First-principles data

* Cs2Li3GaSe4 in No. 72: r2SCAN+rVV10 Ga quadrupolar coupling magnitude 3.36 MHz, highest ν_NQR(Ga) 1.71 MHz, principal EFG component V_zz at the Se site 21.2 ×10²¹ V/m², electric field gradient asymmetry η at the selenium nucleus 0.07
* Au4Ga2Sn5 in No. 12: DFT-r2SCAN ratio of absorption cross-section to particle volume for a small sphere suspended in water at wavelengths of 400 to 700 nm 8.6 μm²/μm³, ratio of absorption cross-section to particle volume for a small sphere suspended in water at wavelengths of 700 to 1350 nm 1.6 μm²/μm³
* Ra2MgP2 in No. 36: r2SCAN+rVV10 first-neighbor distance r(Mg–P) 2.65 Å, first-neighbor distance r(Ra–P) 3.18 Å
* La2YAg2 in No. 127: DFT-r2SCAN ε_2 at 3 eV excluding the intraband (Drude) term 6.6, ε_2 at 5 eV excluding the intraband (Drude) term 4.0
* Ti3Nb in Amm2: DFT-r2SCAN density of electronic states at ε_F 1.15 per eV per atom
* La4SbNSe2 in No. 63: r2SCAN+rVV10 principal EFG component V_zz at the Sb site 18.0 ×10²¹ V/m², electric field gradient asymmetry η at the antimony nucleus 0.19, Sb quadrupolar coupling magnitude 236 MHz, highest ν_NQR(Sb) 70.2 MHz, principal EFG component V_zz at the N site 1.11 ×10²¹ V/m², electric field gradient asymmetry η at the nitrogen nucleus 0.00
* Ti2Pd8P in No. 71: DFT-r2SCAN real permittivity ε′ at 633 nm 7.2, ε″(633 nm) 32
* Cs2MnPo2S6 in P63/mcm: r2SCAN+rVV10 magnetic moment on the manganese atom 4.40 μ_B
* LaAuOTe in No. 67: DFT-r2SCAN shear modulus of elasticity 31.1 GPa, elastic modulus 81.5 GPa, transverse contraction ratio 0.31, mass density 8.58 g/cm^3, bulk modulus 71.1 GPa, elastic anisotropy (universal index) 0.79
* NiCu5Au6 in No. 71: DFT-r2SCAN nickel 3d density of states at the Fermi energy per eV per nickel atom 0.90, copper 3d density of states at the Fermi energy per eV per copper atom 0.10, gold 5d density of states at the Fermi energy per eV per gold atom 0.097
* LaScPt2Ga2 in No. 164: DFT-r2SCAN ρ × λ (worst axis) 15.9 ×10⁻¹⁶ Ω m²
* Hf2ZrSb in Cmcm: DFT-r2SCAN V/N 22.5 Å3/atom
* PbAcAgS3 in No. 11: r2SCAN+rVV10 average Bader charge of Ag 0.29 e, average Bader charge of Pb 1.07 e, average Bader charge of Ac 2.06 e, average Bader charge of S -1.14 e
* Tl2CdNpS4 in No. 10: r2SCAN+rVV10 m* of holes at 7° from the normal to (001) 0.50 m0, m_h* along b 1.1 m0, hole effective mass at 7° from the a axis 1.3 m0
* CsCuPuSe3 in No. 63: r2SCAN+rVV10 electron effective mass m_n* (density of states) 7.4 m0, CB effective density of states at 300 K 5e+20 per cm³, CB1–CB2 separation within the CBM spin channel 0.00 eV, hole effective mass m_p* 2.5 m0, hole density-of-states effective mass 3.9 m0, valence band effective density of states N_v at 300 K 1.9e+20 per cm³
* SrCo4Ge6 in No. 121: DFT-r2SCAN C11 249 GPa, C12 49.5 GPa, C13 72.5 GPa, C33 275 GPa, C44 87.0 GPa, C66 18.3 GPa
* BaPdInSn2 in No. 107: DFT-r2SCAN density of electronic states at ε_F 0.32 per eV per atom
* ScPd6In5 in No. 65: DFT-r2SCAN real permittivity ε′ at 633 nm -3.8, ε″(633 nm) 13
* C8H4N2S2 in No. 14: r2SCAN+rVV10 shifted to the HSE06 gap static refractive index n(0) 2.04, high-frequency dielectric constant 4.15, index of refraction at 589 nm 2.14, Δn (long-wavelength limit) 0.613, 589 nm birefringence 0.722, constringence 13
* ZrNb3Mn8 in Cm: DFT-r2SCAN C11 218 GPa, C12 24.5 GPa, C13 58.1 GPa, C22 233 GPa, C23 27.8 GPa, C33 213 GPa
* TlYSe2 in P63/mmc: r2SCAN+rVV10 average QTAIM atomic volume of Tl 30.7 Å^3, average QTAIM atomic volume of Y 15.2 Å^3, average QTAIM atomic volume of Se 34.1 Å^3
* PaNp2S6 in No. 71: DFT-r2SCAN bandgap calculated with spin–orbit coupling (SOC) 0.00 eV
* TbWC2 in Pnma: DFT-r2SCAN average interband dielectric loss factor ε″ over the 800–2500 nm band 26
* Ru2MnGe in Fm-3m: DFT-r2SCAN plasma frequency ω_p 3.77 eV, root-mean-square Fermi velocity 3.71 ×10⁵ m/s, ρλ 13.7 ×10⁻¹⁶ Ω m²
* Rb2Ac2ZrS6 in No. 12: r2SCAN+rVV10 number of electrons in occupied 3p states per S atom 4.8, occupied S 3p band centre relative to the VBM -1.20 eV
* ordered ZrFeIrGa0.5Al0.5 in No. 115: DFT-r2SCAN ε_2 at 0.5 eV excluding the intraband (Drude) term 46, ε_2 at 0.75 eV excluding the intraband (Drude) term 38, ε_2 at 1 eV excluding the intraband (Drude) term 30, ε_2 at 1.25 eV excluding the intraband (Drude) term 23, ε_2 at 1.5 eV excluding the intraband (Drude) term 20, ε_2 at 2 eV excluding the intraband (Drude) term 12
* CH3N5OZn in No. 57: r2SCAN+rVV10 linear pressure coefficient of E_g -82.3 meV/GPa, theoretical ∂E_g/∂(ln V) 3.09 eV, theoretical dE_g^dir/d ln V 3.09 eV, bulk modulus 37.6 GPa
* SnP2O7 in No. 14: DFT-r2SCAN first-neighbor distance r(P–O) 1.50 Å, first-neighbor distance r(Sn–O) 2.02 Å
* Na4Be3O5 in C2/c: DFT-r2SCAN m_e* 0.51 m0
* CaMn2O4 in I41/a: r2SCAN+U V/N 12.2 Å3/atom [experiment: CaMn2O4 (Pbcm): volume 10.91 Å³/atom (300 K, diffraction)]
* MgZnMnSiO6 in No. 64: r2SCAN+U average QTAIM atomic volume of Mg 4.4 Å^3, average QTAIM atomic volume of Zn 10.2 Å^3, average QTAIM atomic volume of Mn 7.2 Å^3, average QTAIM atomic volume of Si 2.9 Å^3, average QTAIM atomic volume of O 13.6 Å^3
* PuO2Cl2 in Pnma: r2SCAN+U magnetic moment on the plutonium atom 1.62 μ_B